GGA-PBEsol gives Cr₄CN₃ (Pmmm) (remark: doubtful) a largest on-site spin moment of 1.886 Bohr magnetons.
rev-vdW-DF2 gives RuBiCl (P3m1) (constrained to the NbBiCl lattice) a largest on-site spin moment of 1.606 Bohr magnetons.
PBE+U predicts that Zn₂MnP₂O₉ (I4cm) has a largest on-site spin moment of 3.620 Bohr magnetons.
GGA-PBE predicts that CuWO₄ (P1̄) (-1.5% biaxial strain parallel to (010)) has a largest on-site spin moment of 0.611 Bohr magnetons, an energy difference ΔE with respect to the unstrained lattice of 3.216 meV per atom and a mean biaxial stress (tension positive) of -2.644 GPa. Experiment gives unstrained CuWO4 (P-1) an ordered moment of 0.67 μB (for Cu).
PBE+U gives Gd₃GaSb₃ (Cmce) a largest on-site spin moment of 6.970 Bohr magnetons.
r²SCAN+D3(BJ) predicts that VOCl (Pmmn) has a largest on-site spin moment of 1.876 Bohr magnetons. When it is measured, the ordered moment is 1.3 μB (for V, roughly, at 2 K, by neutron diffraction, on a powder).
r²SCAN predicts that Cs₂Ni₂Si₂O₇ (P3̄1m) has a largest on-site spin moment of 1.720 Bohr magnetons.
GGA-PBE gives Hf₂Mn₃Al (P6₃/mmc) a largest on-site spin moment of 0.000 Bohr magnetons.
PW91 gives perovskite CaMnO₃ (Pnma) (remark: not the ground state) a largest on-site spin moment of 2.646 Bohr magnetons. Experiment gives CaMnO3 (Pnma) an ordered moment of 2.7 μB (perovskite, for Mn, 97% of Mn as Mn4+).
r²SCAN predicts that FeCrVO₆ (P4₂nm) has a largest on-site spin moment of 4.030 Bohr magnetons.
PBE+U predicts that LiNi2P2O8 (P21/c) has a largest on-site spin moment of 1.740 Bohr magnetons.
LDA predicts that NiAs-type MnSe (P63/mmc) (-2% biaxial strain in the (0001) plane) has a largest on-site spin moment of 3.832 Bohr magnetons, an energy difference ΔE with respect to the unstrained lattice of 5.069 meV per atom and a mean biaxial stress (tension positive) of -2.401 GPa.
PBE+U gives Gd₂Si₃N₄O₃ (P4̄2₁m) a largest on-site spin moment of 6.850 Bohr magnetons.
GGA-PBEsol predicts that K2AgCrF6 (Fm-3m) has a largest on-site spin moment of 2.796 Bohr magnetons.
GGA-PBE gives PdFe (Pm3̄m) (remark: not the ground state) a largest on-site spin moment of 3.093 Bohr magnetons. Experiment gives PdFe (CuAuI type, P4/mmm) an ordered moment of 2.85 μB (for Fe).
r²SCAN predicts that Na₂MnF₆ (Fm3̄m) has a largest on-site spin moment of 2.506 Bohr magnetons.
r²SCAN gives cubic SrVO₃ (magnetic ordering: ferromagnetic) (remark: doubtful) a largest on-site spin moment of 1.021 Bohr magnetons.
PBE+U predicts that Sr2Ni7F18 (P-1) has a largest on-site spin moment of 1.830 Bohr magnetons.
r²SCAN predicts that PbMn₃Cr₄O₁₂ (Im3̄) has a largest on-site spin moment of 3.830 Bohr magnetons.
LDA gives layered Li₂MnO₃ (C2/m) (at a pressure of 9 GPa) a largest on-site spin moment of 2.478 Bohr magnetons. As measured, Li2MnO3 (C2/m) at ambient pressure has an ordered moment of 2.296 μB (single crystal, for Mn, 10 K, single-crystal neutron diffraction).
r²SCAN gives SrPbCrNbO6 (F-43m) a largest on-site spin moment of 2.767 Bohr magnetons.
GGA-PBEsol predicts that ilmenite-type SnMnO₃ has a largest on-site spin moment of 4.000 Bohr magnetons.
HSE gives MnS₂ (Pa3̄) (magnetic ordering: ferromagnetic) a largest on-site spin moment of 1.128 Bohr magnetons. In the lab, MnS2 (pyrite, Pa-3) shows an ordered moment of 5 μB (for Mn).
PW91+U gives tapiolite-(Mn) (MnTa₂O₆) (constrained to the MgTa₂O₆ lattice) a largest on-site spin moment of 4.450 Bohr magnetons.
HSE gives Cr₂Se₃ (R3̄) a largest on-site spin moment of 2.995 Bohr magnetons. Experiment gives it an ordered moment of 2.6 μB (for Cr, 6.5 K, quoted from the magnetic structure study of Adachi et al.).
PBE+U gives Cs₂KNiF₆ (Fm3̄m) a largest on-site spin moment of 2.330 Bohr magnetons.
PBE+rVV10L gives a freestanding sheet of CuNi₂I₆ a largest on-site spin moment of 1.144 Bohr magnetons.
PBE+U gives HgFeO₂ (Fddd) a largest on-site spin moment of 3.730 Bohr magnetons.
LDA predicts that KNiF₃ (P4/mmm) (at a pressure of 1.5 GPa) has a largest on-site spin moment of 1.626 Bohr magnetons. As measured, KNiF3 (perovskite, Pm-3m) at ambient pressure has an ordered moment of 2.2 μB (for Ni).
r²SCAN predicts that Li₅Mn₃Si₂O₁₀ (P1) has a largest on-site spin moment of 4.440 Bohr magnetons.
LDA predicts that BaMn2Bi2 (I4/mmm) (+3.6% biaxial strain in the (100) plane) has a largest on-site spin moment of 3.754 Bohr magnetons. In the lab, BaMn2Bi2 (I4/mmm) shows an ordered moment of 3.83 μB (for Mn, at 4 K, by neutron diffraction, on a single crystal).
PBE+U gives FeAlF5 (Immm) (+2.25% uniaxial strain along [010]) a largest on-site spin moment of 3.382 Bohr magnetons.